When CaCoO2 [P4/mmm] is calculated with GGA-PBE, the a-axis length is 3.808 angstrom, the c-axis lattice parameter is 3.242 angstrom, the crystallographic density Dx is 4.628 g/cm3, the average nearest-neighbor distance is 2.053 angstrom and the mean interatomic distance between calcium and its 8 nearest neighbouring atoms is 2.500 angstrom.

When GaIn₃Te₂SeS [P3m1, #156] (SL with (m, n) = (1, 1)) is calculated with MACE-MPA-0+D3(BJ) (machine-learned potential), the B0 is 25 GPa.

We ran PBE+D3 on a sheet of Sb2SeTe2 (two layers, parallel, Te over Te) and found that its theoretical Eg^dir is 0.397 eV.

We ran r2SCAN+rVV10 on a 2D sheet of PtSe₂ (2L, parallel, top-layer Se over bottom-layer Pt) and found that its conduction band minimum below the vacuum level is 4.65 eV.

We ran rVV10 on WMoNb₂S₂Se₆ [Pm, #6] (SL with (m, n) = (2, 2)) and found that its E_form is -0.75 eV per atom.

We ran SCAN on Pd₂Ni₂SiGe₃ [Pm, #6] (SL with (m, n) = (2, 2)) and found that its electronic density of states near the Fermi level (within about 0.4 eV) is 0.295 states/eV per atom.

When AlInO₃ [P6₃/mmc, #194] is calculated with r²SCAN (remark: doubtful: it includes the strain energy of another functional's geometry), the E_form is -2.59 eV per atom.

When Ga3P2As [P-4m2] is calculated with GGA-PBE, the V/N is 22.2 Å^3/atom.

We ran RPBE on a 2D sheet of Ge₂SbBiSe₅ (two monolayers stacked with a 180° twist, selenium above antimony) (remark: doubtful) and found that its ionisation energy is 4.72 eV.

We ran r2SCAN+D3(BJ) on a 2D sheet of GaS (180°-twisted bilayer with S in the hollow position) and found that its theoretical Eg^dir is 2.615 eV.

We ran PBE+D3(BJ) on a 2D sheet of ordered In₀.₅Ga₀.₅Se (2L, θ = 180°, Se atop Se) (remark: doubtful) and found that its ionisation energy is 5.52 eV.

When Mo2TeSSe2 [R3m] (1 + 1 superlattice) is calculated with LDA, the stiffness matrix element C33 is 48.40 GPa, the stiffness matrix element C44 is 18.80 GPa and the isotropic Poisson ratio (VRH) is 0.220.

When Lu₂PBi [R-3m, #166] is calculated with GGA-PBE, the E_form is -1.12 eV per atom.

We ran PET-OMat-S (machine-learned potential) on AuAgCo₂Fe₄ [Pmmm, #47] (SL with (m, n) = (1, 1)) and found that its B0 is 115 GPa.

When PtSTe [P3m1, #156] is calculated with PBE+D3(BJ), the V/N is 20.1 Å^3/atom.

We ran GGA-PBE on Ru [Fm-3m] and found that its V/N is 13.8 Å^3/atom. Measurements on Ru (P63/mmc) find a volume of 13.57 Å³/atom (diffraction).

When Pt3PdSi2Ge2 [Pm] (1 + 1 superlattice) is calculated with r²SCAN, the E_form is -0.55 eV per atom.

When TaNbW2C2N2 [Pmm2] (1 + 1 superlattice) is calculated with r²SCAN, the mean interatomic distance between niobium and its 6 nearest neighbouring atoms is 2.240 angstrom.

We ran SevenNet-l3i5 (machine-learned potential) on RuPtIr2Co2 [Pm] (1 + 1 superlattice) and found that its polycrystalline shear modulus in the Voigt-Reuss-Hill approximation is 95.17 GPa, its Hill Young's modulus EH is 253.0 GPa, its isotropic Poisson ratio (VRH) is 0.329, its vL (polycrystal) is 4.809 km/s, its vt (polycrystal) is 2.427 km/s and its elastic Debye temperature θD is 338.8 K.

When half-Heusler CuMgSb is calculated with r²SCAN, the electronic density of states near the Fermi level (within about 0.4 eV) is 0.111 states/eV per atom.

We ran r²SCAN on ordered Ta₀.₅Nb₀.₅N [Pmm2, #25] and found that its a-axis length is 2.883 angstrom, its unit-cell edge length b is 2.947 angstrom, its c-axis lattice parameter is 5.104 angstrom, its crystallographic density Dx is 11.56 g/cm3, its average nearest-neighbor distance is 2.220 angstrom and its mean interatomic distance between nitrogen and its 6 nearest neighbouring atoms is 2.230 angstrom.

When a 2D sheet of GaInSSe (two monolayers stacked with a 180° twist, selenium above indium) is calculated with r2SCAN+D3(BJ) (remark: doubtful), the ionisation energy is 6.45 eV.

When a 2D sheet of Bi₂SeTe₂ is calculated with GGA-PBE (remark: doubtful), the conduction band minimum below the vacuum level is 4.81 eV.

When PbGeSn₂S₂Se₂ [P4/mmm, #123] (SL with (m, n) = (2, 2)) is calculated with HSE06 (remark: doubtful: the step to a band edge, which was taken from another method's bands, may not hold here), the theoretical energy band gap is 0.00 eV.